Compound, Space group, System, Functional, Remark, Result, experimental value
Nb4Ru2Mo3, "P-3m1, trigonal", -, DFT-PBEsol, -, phonon-limited resistivity at 300 K 27.2 μΩ cm, -
Y2C3N6, "C2/m, monoclinic", -, evGW0@r2SCAN, -, computed band gap 4.35 eV, -
Ba2CaB2Se6, "C2/m, monoclinic", -, DFT-r2SCAN, -, energy of formation -1.37 eV/atom, -
HgCd4SeTe4, "R3m, rhombohedral", +0.75% biaxial strain parallel to (0001), Stillinger-Weber (force field), without LO-TO splitting, top optical phonon 232 cm-1, -
Zn3Ir, "I4/mmm, tetragonal", cell parameters taken from Zn3Al, DFT-HSE06, without LO-TO splitting, top optical phonon 160 cm-1, -
KNaYScTe4, "P2/m, monoclinic", -, PBEsol+D3(BJ)-ATM, -, computed band gap 0.65 eV, -
AuInSn, P42/mmc, -, HISS, -, density of states within about 0.2 eV of the Fermi level 0.343 states/eV per atom, -
Cu2SiS2Te, "Imm2, orthorhombic", 4 GPa, HSEsol, -, computed band gap 1.54 eV, -
Rb3SO4F, "P-43m, cubic", -, DSH, -, computed smallest direct gap 9.518 eV, -
TaW3C2N2, P3m1, -, PET-OMAD-S (machine-learned potential), -, bulk modulus 359 GPa, -
In2Ga2S3Se, "P3m1, trigonal", 3 GPa, DFT (LDA), -, volume 22.0 Å³/atom, -
LaAgZnGa2, "I-4m2, tetragonal", -, optB88-vdW, -, density of states within about 0.2 eV of the Fermi level 0.399 states/eV per atom, -
KCuS, "Pnma, orthorhombic", -, SCAN+rVV10, -, mean electron mass 0.52 m_e, -
HfNbSi, "Ima2, orthorhombic", cell parameters taken from HfWSi, DFT-HSE06, -, density of states within about 0.2 eV of the Fermi level 0.464 states/eV per atom, -
LaCuS2, "P3m1, trigonal", 1 GPa, DFT-r2SCAN, -, volume 22.4 Å³/atom, LaCuS2 (P21/c) at ambient pressure: volume = 20.86 Å³/atom (diffraction)
MgCdHg3Se5, "R3m, rhombohedral", -, DFT-r2SCAN, doubtful, mean lattice thermal conductivity at 300 K 0.965 W/(m K); lattice thermal conductivity across the c axis at 300 K 1.203 W/(m K); lattice thermal conductivity along the c axis at 300 K 0.489 W/(m K); mean lattice thermal conductivity at 300 K with a single isotope of each element 0.975 W/(m K), -
Cu2InBTeSe3, "P1, triclinic", -, r2SCAN+SOC, doubtful: it includes the strain energy of another functional's geometry, energy of formation -0.26 eV/atom, -
Pb4SnS3Se2, "Imm2, orthorhombic", -, DFT-HSE06, -, computed smallest direct gap 0.538 eV, -
HgZn4SeTe4, "Cm, monoclinic", -0.75% biaxial strain parallel to (001), DFT-PBEsol, -, lowest optical phonon at the zone centre (negative if imaginary) 24.81 cm⁻¹, -
KSrSCl, "R3m, rhombohedral", -, RS-DDH, -, computed band gap 5.31 eV, -
CsAg2RhF6, "R-3, rhombohedral", -, DFT-HSE06, -, computed band gap 3.93 eV, -
SnCd4S2Te3, "R3m, rhombohedral", -, DFT-r2SCAN, -, volume 32.4 Å³/atom, -
La2AuGe, "Fm-3m, cubic", cell parameters taken from La2ZnGe, AM05, -, density of states within about 0.2 eV of the Fermi level 1.088 states/eV per atom; mean Fermi velocity 2.631 10⁵ m/s, -
HfZrN2O, "I4mm, tetragonal", -, DD-PBE0, -, computed smallest direct gap 3.334 eV, -